Within PET-OMat-S (machine-learned potential), Y₄GeAsSe₂ [P2/m] is found to have a shear modulus (VRH average) of 43.39 GPa, a VRH Young's modulus of 107.8 GPa, a ν (Hill average) of 0.242, a polycrystalline P-wave velocity of 4.800 km/s, a speed of sound (shear waves, polycrystal) of 2.800 km/s and an elastic Debye temperature θD of 317.1 K. SnGe2STe2 [P-3m1] was studied in PET-MAD-S 1.6 (machine-learned potential), where its shear modulus (VRH average) equals 28.60 GPa, its VRH Young's modulus equals 71.77 GPa, its elastic stiffness c11 equals 83.78 GPa, its elastic stiffness c12 equals 27.86 GPa, its elastic stiffness c13 equals 35.92 GPa and its elastic stiffness c33 equals 71.95 GPa. Within PET-OMat-S (machine-learned potential), Zr₅Mo₂ [I4/mmm] is found to have a shear modulus (VRH average) of 42.54 GPa, a VRH Young's modulus of 112.7 GPa, an elastic stiffness c11 of 192.2 GPa, an elastic stiffness c12 of 74.00 GPa, an elastic stiffness c13 of 76.83 GPa and an elastic stiffness c33 of 136.7 GPa. Within SevenNet-l3i5 (machine-learned potential), Zr₅C₄O [R-3m] is found to have a shear modulus (VRH average) of 101.7 GPa, a VRH Young's modulus of 263.7 GPa, an elastic stiffness c11 of 365.4 GPa, an elastic stiffness c12 of 142.6 GPa, an elastic stiffness c13 of 142.9 GPa and an elastic stiffness c33 of 355.9 GPa. MgCdSe₂ [R3m] was studied in PBEsol, where its shear modulus (VRH average) equals 15.18 GPa, its VRH Young's modulus equals 41.35 GPa, its elastic stiffness c11 equals 75.33 GPa, its elastic stiffness c12 equals 40.04 GPa and its elastic stiffness c13 equals 35.08 GPa. Within SevenNet-0 (machine-learned potential), Cd₃S₂Te [P6₃mc] is found to have a shear modulus (VRH average) of 11.49 GPa, a VRH Young's modulus of 31.57 GPa, an elastic stiffness c11 of 55.82 GPa, an elastic stiffness c12 of 34.44 GPa, an elastic stiffness c13 of 31.82 GPa and an elastic stiffness c33 of 67.04 GPa. Within MACE-MPA-0 (machine-learned potential), Cu₂CdO₄ [I4₁/a] is found to have a shear modulus (VRH average) of 41.17 GPa, a VRH Young's modulus of 110.5 GPa, an elastic stiffness c11 of 164.5 GPa, an elastic stiffness c12 of 81.35 GPa, an elastic stiffness c13 of 86.37 GPa and an elastic stiffness c33 of 229.1 GPa. MgZrAu [P4/nmm] was studied in EAM (force field), where its shear modulus (VRH average) equals 16.93 GPa, its VRH Young's modulus equals 47.10 GPa, its elastic stiffness c11 equals 77.43 GPa, its elastic stiffness c12 equals 75.39 GPa, its elastic stiffness c13 equals 68.26 GPa and its elastic stiffness c33 equals 72.76 GPa. Within MACE-MPA-0 (machine-learned potential), PtNi₂CuRu₄ [P4mm] is found to have a shear modulus (VRH average) of 105.8 GPa, a VRH Young's modulus of 278.7 GPa, an elastic stiffness c11 of 390.5 GPa, an elastic stiffness c12 of 175.4 GPa, an elastic stiffness c13 of 210.7 GPa and an elastic stiffness c33 of 316.8 GPa. Within EAM (force field), TaW₈ [I4/mmm] is found to have a shear modulus (VRH average) of 145.1 GPa, a VRH Young's modulus of 373.6 GPa, an elastic stiffness c11 of 474.9 GPa, an elastic stiffness c12 of 203.5 GPa, an elastic stiffness c13 of 201.4 GPa and an elastic stiffness c33 of 476.7 GPa. BaHgAsF [P4/nmm] was studied in PBEsol, where its shear modulus (VRH average) equals 17.01 GPa, its VRH Young's modulus equals 45.91 GPa, its elastic stiffness c11 equals 102.0 GPa, its elastic stiffness c12 equals 32.09 GPa, its elastic stiffness c13 equals 37.28 GPa and its elastic stiffness c33 equals 57.14 GPa. Within r²SCAN, TaCu₄Al₃ [P4/mmm] is found to have a shear modulus (VRH average) of 79.25 GPa, a VRH Young's modulus of 202.8 GPa, an elastic stiffness c11 of 231.5 GPa, an elastic stiffness c12 of 114.2 GPa, an elastic stiffness c13 of 126.1 GPa and an elastic stiffness c33 of 189.6 GPa. Hf₄CdC₂As [P-6m2] was studied in MACE-MPA-0 (machine-learned potential), where its shear modulus (VRH average) equals 69.08 GPa, its VRH Young's modulus equals 175.7 GPa, its elastic stiffness c11 equals 231.6 GPa, its elastic stiffness c12 equals 89.68 GPa, its elastic stiffness c13 equals 79.73 GPa and its elastic stiffness c33 equals 196.3 GPa. La₂Pd₃CuAl₄ [P-4m2] was studied in PET-OMAD-S (machine-learned potential), where its shear modulus (VRH average) equals 7.84 GPa, its VRH Young's modulus equals 22.90 GPa, its elastic stiffness c11 equals 114.5 GPa, its elastic stiffness c12 equals 82.56 GPa, its elastic stiffness c13 equals 83.10 GPa and its elastic stiffness c33 equals 124.1 GPa. PdCoAu₆ [I4/mmm] was studied in EAM (force field), where its shear modulus (VRH average) equals 35.29 GPa, its VRH Young's modulus equals 99.22 GPa, its elastic stiffness c11 equals 203.9 GPa, its elastic stiffness c12 equals 162.5 GPa, its elastic stiffness c13 equals 162.2 GPa and its elastic stiffness c33 equals 195.9 GPa. Hg2Zn5S7 [I-4m2] was studied in SevenNet-0 (machine-learned potential), where its shear modulus (VRH average) equals 23.30 GPa, its VRH Young's modulus equals 62.26 GPa, its elastic stiffness c11 equals 101.7 GPa, its elastic stiffness c12 equals 33.80 GPa, its elastic stiffness c13 equals 53.02 GPa and its elastic stiffness c33 equals 86.11 GPa. Within PET-OMat-S+D3(BJ) (machine-learned potential), LiVRhTl [F-43m] is found to have a shear modulus (VRH average) of 29.21 GPa, a VRH Young's modulus of 82.31 GPa, an elastic stiffness c11 of 179.7 GPa, an elastic stiffness c12 of 135.7 GPa, an elastic stiffness c44 of 35.29 GPa and a ν (Hill average) of 0.409. Within MACE-MPA-0 (machine-learned potential), Ti3Ag3Au [Amm2] is found to have a shear modulus (VRH average) of 37.01 GPa, a VRH Young's modulus of 100.6 GPa, a relative energy vs. the Cmcm ordering with 56% heteroatomic pairs of -1.717 meV atom⁻¹, a ν (Hill average) of 0.360, a polycrystalline P-wave velocity of 4.297 km/s and a speed of sound (shear waves, polycrystal) of 2.012 km/s. Within PET-OMat-S (machine-learned potential), La₃CuHfSe₇ [P6₃] is found to have a shear modulus (VRH average) of 17.95 GPa, a VRH Young's modulus of 47.73 GPa, an elastic stiffness c11 of 81.94 GPa, an elastic stiffness c12 of 30.76 GPa, an elastic stiffness c13 of 39.79 GPa and an elastic stiffness c33 of 47.81 GPa. Within SevenNet-0 (machine-learned potential), Mo₄Ru₃Co [I4/mmm] is found to have a shear modulus (VRH average) of 26.03 GPa, a VRH Young's modulus of 75.49 GPa, an elastic stiffness c11 of 273.4 GPa, an elastic stiffness c12 of 240.4 GPa, an elastic stiffness c13 of 244.6 GPa and an elastic stiffness c33 of 272.1 GPa. Within Tersoff (force field), diamond cubic Si [Fd-3m] is found to have a shear modulus (VRH average) of 51.68 GPa, a VRH Young's modulus of 131.8 GPa, an elastic stiffness c11 of 142.5 GPa, an elastic stiffness c12 of 75.40 GPa, an elastic stiffness c44 of 69.02 GPa and a ν (Hill average) of 0.275. As measured, it has a shear modulus of 63.7 GPa (300 K, sqrt(C44(C11-C12)/2) from single-crystal constants), a Young's modulus of 162 GPa, a C11 of 165.7 GPa (single crystal, 298 K, adiabatic), a C12 of 63.94 GPa (single crystal, 300 K), a C44 of 79.59 GPa (diamond cubic, single crystal) and a Poisson's ratio of 0.23 (substrate). CaZn₂O₃ [I-4m2] was studied in MACE-MPA-0 (machine-learned potential), where its shear modulus (VRH average) equals 25.84 GPa, its VRH Young's modulus equals 71.15 GPa, its elastic stiffness c11 equals 164.9 GPa, its elastic stiffness c12 equals 66.02 GPa, its elastic stiffness c13 equals 86.74 GPa and its elastic stiffness c33 equals 93.15 GPa. rock-salt AgCl [Fm-3m] was studied in r²SCAN, where its shear modulus (VRH average) equals 8.11 GPa, its VRH Young's modulus equals 23.11 GPa, its elastic stiffness c11 equals 70.32 GPa, its elastic stiffness c12 equals 41.13 GPa and its elastic stiffness c44 equals 5.36 GPa. Experimentally, AgCl (Fm-3m) has a shear modulus of 7.1 GPa, a Young's modulus of 20 GPa, a C11 of 59.6 GPa (single crystal), a C12 of 36.11 GPa (NaCl type, single crystal, 300 K, adiabatic) and a C44 of 6.2 GPa (295 K). Within PET-OMat-S (machine-learned potential), NbWCo3 [Cc] is found to have a shear modulus (VRH average) of 69.17 GPa, a VRH Young's modulus of 188.5 GPa, a ν (Hill average) of 0.363, a polycrystalline P-wave velocity of 5.285 km/s, a speed of sound (shear waves, polycrystal) of 2.452 km/s and an elastic Debye temperature θD of 348.9 K. FeTi₂Si₂ [Immm] was studied in PET-OMat-S (machine-learned potential), where its shear modulus (VRH average) equals 89.14 GPa, its VRH Young's modulus equals 226.0 GPa, its ν (Hill average) equals 0.268, its polycrystalline P-wave velocity equals 7.540 km/s, its speed of sound (shear waves, polycrystal) equals 4.247 km/s and its elastic Debye temperature θD equals 584.2 K. Within r²SCAN, Rb₂CaSe₂O₈ [R-3m] is found to have a shear modulus (VRH average) of 22.33 GPa, a VRH Young's modulus of 57.66 GPa, an elastic stiffness c11 of 75.41 GPa, an elastic stiffness c12 of 36.30 GPa and an elastic stiffness c13 of 25.98 GPa. Within EAM (force field), Au₇Cu₂ [P-31m] is found to have a shear modulus (VRH average) of 33.90 GPa, a VRH Young's modulus of 95.07 GPa, an elastic stiffness c11 of 219.2 GPa, an elastic stiffness c12 of 140.4 GPa, an elastic stiffness c13 of 127.2 GPa and an elastic stiffness c33 of 232.5 GPa. WMn₂AlB₄ [Pmmm] was studied in HSE12s (remark: doubtful), where its shear modulus (VRH average) equals 105.7 GPa, its VRH Young's modulus equals 260.1 GPa, its ν (Hill average) equals 0.231, its polycrystalline P-wave velocity equals 6.414 km/s, its speed of sound (shear waves, polycrystal) equals 3.795 km/s and its elastic Debye temperature θD equals 575.3 K. AlBr2I [C2/m] was studied in MACE-MPA-0+D3(BJ) (machine-learned potential), where its shear modulus (VRH average) equals 12.22 GPa, its VRH Young's modulus equals 30.22 GPa and its ν (Hill average) equals 0.236. Zr₄Ir₂Co [R-3m] was studied in PET-OMat-S (machine-learned potential), where its shear modulus (VRH average) equals 34.81 GPa, its VRH Young's modulus equals 97.03 GPa, its elastic stiffness c11 equals 198.5 GPa, its elastic stiffness c12 equals 132.1 GPa, its elastic stiffness c13 equals 130.5 GPa and its elastic stiffness c33 equals 186.8 GPa. TiAl₆ [C2/m] was studied in PET-OMAD-S (machine-learned potential), where its shear modulus (VRH average) equals 32.52 GPa, its VRH Young's modulus equals 86.78 GPa, its ν (Hill average) equals 0.334, its polycrystalline P-wave velocity equals 6.510 km/s, its speed of sound (shear waves, polycrystal) equals 3.248 km/s and its elastic Debye temperature θD equals 429.3 K. Within SevenNet-l3i5 (machine-learned potential), Zr3CrIn2C2 [P3m1] is found to have a shear modulus (VRH average) of 49.56 GPa, a VRH Young's modulus of 130.2 GPa, an elastic stiffness c11 of 200.3 GPa, an elastic stiffness c12 of 88.98 GPa, an elastic stiffness c13 of 73.02 GPa and an elastic stiffness c33 of 179.5 GPa.